First-principles data

Crystal; Space group; Case; measured; Theory; Remark; Result
HfNbCN; R3m; -; -; r²SCAN+D3(BJ); -; volume 11 Å³/atom
ZrBeSi; P63/mmc; -1.5% biaxial strain in the (10-10) plane; -; DFT (r2SCAN); without LO-TO splitting; highest zone-center phonon 694 cm-1
trigonal K2PdC2; P-3m1, No. 164; -; smallest direct gap 2.55 eV (powder, diffuse reflectance); HSE06@PBE; -; calculated smallest direct gap 2.349 eV
rutile ZnF2; P42/mnm; -0.8% uniaxial strain along [100]; -; mBJ; -; electron effective mass 0.57 m_e
Li7Pb2; Cmmm; -; -; rev-vdW-DF2; -; density of states within about 0.4 eV of the Fermi level 0.209 states/eV per atom
ZrSe2; -; 2D sheet; -; hybrid DFT (HSE06); -; ionization potential 6.0 eV
SrCaTa2O6; Imm2; -2.4% biaxial strain in the (001) plane; -; PET-OMAD-S (machine-learned potential); -; volume 12 Å³/atom
BaAl2HfO6; P21/m; -; -; MACE-MPA-0 (machine-learned potential); -; formation energy -3.0 eV/atom
monoclinic BaCoFeF7; C2, No. 5; -; -; PBE+U; -; formation energy -3.1 eV/atom
orthorhombic ScNbH2; Pmmm, No. 47; -; -; DFT-PBEsol; -; volume 11 Å³/atom
LaAg2In; Fm-3m; -1.5% biaxial strain in the (110) plane; -; DFT (LDA); -; "density of states within about 0.2 eV of the Fermi level 0.424 states/eV per atom; mean Fermi velocity 5.946 10⁵ m/s"
hexagonal Sc2LuAlO6; P-6m2, No. 187; -; -; SevenNet-0 (machine-learned potential); without LO-TO splitting; highest zone-center phonon 790 cm-1
orthorhombic ordered Ta0.5Nb0.5MoNi6; Pmm2, No. 25; -; -; DFT (LDA); -; longest distance from Ta to its first shell of neighbours 2.567 Å
monoclinic ordered Zr0.5Ti0.5N; P2/m, No. 10; -1.2% uniaxial strain along [001]; -; DFT-PBEsol; -; calculated band gap 0.0 eV
cubic BiTiO3; Pm-3m, No. 221; at 8 GPa; -; SCAN; -; density of states within about 0.2 eV of the Fermi level 0.443 states/eV per atom
tetragonal Ba2PbSn3O9; P4/mmm, No. 123; -; -; DFT-PBE; doubtful; volume 14 Å³/atom
rhombohedral LiInCl4; R-3m, No. 166; -; -; PBE+D3(BJ); -; "density 3.254 g/cm³; mean distance to the nearest neighbour 2.421 Å; lattice constant a 5.017 Å; lattice constant c 18.51 Å; mean distance from the Li site to its 2 nearest neighbours 2.476 Å"
cubic Te; Pm-3m, No. 221; -2% uniaxial strain along [110]; unstrained Te (P3221): volume 33.77 Å³/atom (diffraction); DFT-PBEsol; -; volume 31 Å³/atom
Cu2ZnPbS4; I-4; -; -; r²SCAN+D3(BJ); doubtful: it includes the strain energy of another functional's geometry; formation energy -0.5 eV/atom
Sr2Cu3O4Br2; I4/mmm; -; -; DFT-PBE; -; "density of states within about 0.4 eV of the Fermi level 0.250 states/eV per atom; spin polarisation near the Fermi level 10.84 %; largest spin moment on one atom 0.484 μB"
monoclinic TiWIn6; C2/m, No. 12; -; -; DFT (LDA); -; density of states within about 0.2 eV of the Fermi level 0.585 states/eV per atom
Nb2CO; R-3m; -; -; DFT-PBE; -; "density of states within about 0.2 eV of the Fermi level 0.293 states/eV per atom; mean Fermi velocity 7.325 10⁵ m/s"
tetragonal RuCoAl2; P4/mmm, No. 123; -; -; DFT-PBEsol; -; bulk modulus 204 GPa
zinc-blende ZnS; F-43m; +1% uniaxial strain along [111]; -; DFT (LDA); -; energy relative to the unstrained cell 0.542 meV/atom
monoclinic PdCoSi2; P2_1/m, No. 11; +2.25% uniaxial strain along [100]; -; DFT-PBE; -; volume 13 Å³/atom
cubic MoMg; Pm-3m, No. 221; on the lattice of TiMg; -; MACE-MPA-0 (machine-learned potential); without LO-TO splitting; highest zone-center phonon 212 cm-1
cubic Ba2RuTaO6; Fm-3m, No. 225; -; -; PET-OMat-S (machine-learned potential); -; volume 14 Å³/atom
rhombohedral AuAgO8Br2; R3m, No. 160; -; -; PBE+D3(BJ); doubtful; formation energy 0.4 eV/atom
Mo3ReS8; P-6m2; -; -; DFT (r2SCAN); doubtful: it includes the strain energy of another functional's geometry; formation energy -0.8 eV/atom
CuPt-ordered GaP0.5As0.5; -; -; -; GFN1-xTB (tight binding); -; volume 23 Å³/atom
trigonal Pb2MgSe2Te; P-3m1, No. 164; +0.8% uniaxial strain along [0001]; -; DFT-PBEsol; -; "hole mass (harmonic mean over directions) 0.223 m_e; energy relative to the unstrained cell 0.282 meV/atom; uniaxial stress, positive in tension 0.423 GPa"
delafossite AgAlO2; R-3m, No. 166; -; optical gap 3.6 eV (powder, diffuse reflectance); PBE+D3(BJ); -; calculated band gap 0.8 eV